According to LDA, a sheet of CdTeMoO6 (P-421m) (2 layers) has an ionization potential of 8.33 eV.
At the LDA+SOC level, a substitutional Ge impurity at the Al site (Ge_{Al}) (4-fold site) in Al7Pt3 (Im-3m, no. 229) (doped with 7.14% germanium) (remark: doubtful) shows a density of states within about 0.4 eV of the Fermi level of 0.242 states/eV per atom.
At the PBEsol level, a neutral Hf vacancy in HfTiVN3 (P3m1) (24-atom cell) shows a density of states within about 0.4 eV of the Fermi level of 0.392 states/eV per atom, a net spin moment of the cell of 0.000 μB and a largest spin moment on one atom of 0.001 μB.
According to PBE, a substitutional O impurity at the N site (O_{N}) (site 7 of 7) in In3N7Sc3Y (R3m, no. 160) (doped with 4.76% oxygen) (remark: doubtful: the moment doesn't fit the electron count, so bands are partly filled on this k-mesh) has a net spin moment of the cell of 0.624 μB and a largest spin moment on one atom of 0.105 μB.
According to RPBE, the (11-20) CuScTe2 surface (P3m1, no. 156) (6.4 Å thin film) has an electron affinity of 4.12 eV.
According to PBEsol, a neutral P vacancy (next to 2 Ga and 2 In) in In2GaP3 (Imm2) (30-atom cell) has a mean outward shift of the defect site's first shell of neighbours of -0.066 Å and a largest shift of a host atom of 0.494 Å.
At the PBE level, Si8Ta3Ti5 (Pmm2, no. 25) shows a calculated band gap of 0.00 eV.
At the PBE level, a (11-20) slab of ordered Cd0.25Zn0.75S (thickness t ≈ 8 Å (ordered-cell indices), Se substitution at the outermost S sites) shows an electron affinity of 3.88 eV.
At the PBEsol level, a neutral Cu interstitial in InAlN2 (I-42d) (32-atom cell) shows a largest shift of a host atom of 0.241 Å.
At the PBEsol level, the (010) CdMnTe3Zn surface (Imm2, no. 44) (4.4 Å thin film) shows a largest spin moment on one atom of 4.174 μB.
At the LDA level, InGa5As3Sb3 (Cm) (remark: doubtful: it includes the strain energy of another functional's geometry) shows an energy of formation of -0.17 eV per atom.
According to PET-OMat-S (machine-learned potential), a neutral Th vacancy (V_{Th}) in Ge2Ru2Th (I4/mmm, no. 139) (25-site supercell, all Δμ = 0 relative to the elemental phases) has a defect formation energy of 4.16 eV.
According to PBEsol, NaCrSe2 (R-3m) has a lattice constant a of 3.719 Å, a lattice constant c of 20.25 Å, a density of 4.784 g/cm³, a mean distance to the nearest neighbour of 2.637 Å and a shortest distance between two atoms of 2.530 Å. In the lab, NaCrSe2 (R-3m) shows a = 3.732, c = 20.396 Å (300 K, diffraction).
According to PBEsol, C2TaTi (P2/m, no. 10) has a volume of 10.4 Å³ per atom.
At the PBE level, the (001) GeNiPd surface (P4/nmm, no. 129) (6.3 Å thin film) shows a density of states within about 0.2 eV of the Fermi level of 0.131 states/eV per atom.
According to PBE+D3(BJ), the (11-20) surface of CdZnS2 (R3m) (8.0 Å film) has an electron affinity of 3.94 eV.
According to PBE, delta-AuSn (P6_3/mmc, no. 194) has a volume of 24.1 Å³ per atom. Experimentally, it has a volume of 22.35 Å³/atom (diffraction).
According to vdW-DF-cx, Pb2Se2SnTe (Imm2, no. 44) (remark: doubtful: it includes the strain energy of another functional's geometry) has an energy of formation of -0.46 eV per atom.
At the PBEsol level, the (100) surface of WMoSi4 (C2/m) (15.6 Å film) shows a mean distance to the nearest neighbour of 2.559 Å, a distance between the film's outermost nuclei of 14.16 Å and a shortest distance between two atoms of 2.511 Å.
At the r2SCAN level, ordered Hg0.2Mg0.8S (Cm, no. 8) shows a calculated widest gap near the Fermi level of 1.735 eV and a calculated gap between filled and empty levels of 1.735 eV.
At the HSE06@PBE level, the (100) ordered Ge0.5Si0.5O2 surface (Pmn2_1, no. 31) (5.6 Å thin film) shows a calculated band gap of 4.66 eV.
At the PBEsol level, AgMg2GaS4 (Pmn21) shows a mean electron mass of 0.21 electron masses.
At the PET-MAD-S 1.6+D3(BJ) (machine-learned potential) level, a nanosheet of ordered InTe0.5Se0.5 (Cm, no. 8) (1-layer-thick film) shows a cleavage energy of 0.29 J/m².
According to PBEsol, a substitutional Mg impurity at the In site (Mg_{In}) (next to 3 As and 1 Sb) in AlAs2In2Sb (P3m1, no. 156) (25% Mg-doped, at a (0001) biaxial strain of -1.6% (ordered structure's axes)) (remark: doubtful) has a net spin moment of the cell of 0.207 μB and a largest spin moment on one atom of 0.050 μB.